Simulation summary

When Al5 As3 In1 Sb3 in P3m1 is calculated with PET-OMAD-S (machine-learned potential), the E_f is -0.2 eV/atom. We ran HSE06 on ordered Cs₀.₅K₀.₅CdCl₂Br in I4/mmm and found that its E_f is -1.5 eV/atom. We ran SevenNet-0 (machine-learned potential) on BeCu2SnSeS3 in P1 and found that its E_f is -0.5 eV/atom. We ran r²SCAN on ordered Hg₀.₅Cd₀.₅S₀.₅Te₀.₅ in R3m and found that its E_f is -0.4 eV/atom. We ran PBEsol on Ca3 Cd1 O4 in Pmmm and found that its E_f is -2.6 eV/atom. We ran MACE-MPA-0 (machine-learned potential) on Ag3 Li1 O2 in Pn3̄m and found that its E_f is -0.3 eV/atom. We ran PBEsol on RbCdP in P4/nmm and found that its E_f is -0.3 eV/atom. We ran r2SCAN+SOC on La1 N2 Sc1 in P3m1 and found that its E_f is -1.7 eV/atom. When tin sesquisulfide in P3̄m1 is calculated with optB88-vdW (remark: doubtful: it includes the strain energy of another functional's geometry), the E_f is -0.5 eV/atom. Measurements on Sn2S3 (Pnma) find a formation enthalpy of -0.546 eV/atom (298 K). We ran SevenNet-0+D3(BJ) (machine-learned potential) on H3 Li1 O2 in C2/m and found that its E_f is -1.4 eV/atom. Measurements on H3 Li1 O2 (C2/m) find a formation enthalpy of -788.01 kJ/mol, or -1.3612 eV/atom (298.15 K). When ordered Hf₀.₅Ti₂.₅Fe₂Ni in I4/mmm is calculated with r2SCAN+rVV10, the E_f is -0.2 eV/atom. We ran vdW-DF2 on Mn1 O3 Pt1 in R3̄ (remark: doubtful: it includes the strain energy of another functional's geometry) and found that its E_f is -1.2 eV/atom. We ran HSE06 on As2 Ca1 Ni2 Sc1 in P3̄m1 (remark: doubtful: it includes the strain energy of another functional's geometry) and found that its E_f is -1.0 eV/atom. We ran PET-OMAD-S (machine-learned potential) on C1 N3 Nb1 Ta3 in Pm and found that its E_f is -1.1 eV/atom. When ordered Zr₀.₅Ti₀.₅Ir₃ in P4/mmm is calculated with PBEsol, the E_f is -0.7 eV/atom. We ran r²SCAN on InGa4As5 in Imm2 and found that its E_f is -0.4 eV/atom. When Hf1 Se5 Sn1 Te1 Zr1 in Cm is calculated with SOGGA (remark: doubtful: it includes the strain energy of another functional's geometry), the E_f is -0.9 eV/atom. When ordered Hf₀.₅Zr₀.₅TaSi in Cm is calculated with rMS-RPBEl, the E_f is -0.6 eV/atom. When CdGa2O4 in Imma is calculated with HSE06, the E_f is -1.6 eV/atom. When CdGa2O4 (Fd-3m) is measured, the formation enthalpy is -1356 kJ/mol (298 K, Kubaschewski's thermochemical tables). We ran MS-PBEl on Au1 P1 Sr1 in P6̄m2 and found that its E_f is -0.9 eV/atom. We ran rSCAN on La1 Li2 Na1 Sb2 in P3̄m1 and found that its E_f is -1.0 eV/atom. We ran PBEsol on Pt6 Sc1 Zn1 in P4/mmm and found that its E_f is -0.7 eV/atom. When C1 N1 P2 Ti4 in P3̄m1 is calculated with HSE06 (remark: doubtful: it includes the strain energy of another functional's geometry), the E_f is -1.3 eV/atom. We ran vdW-DF3-opt2 on Mg1 Pd2 Pt1 in P4/mmm and found that its E_f is -0.5 eV/atom.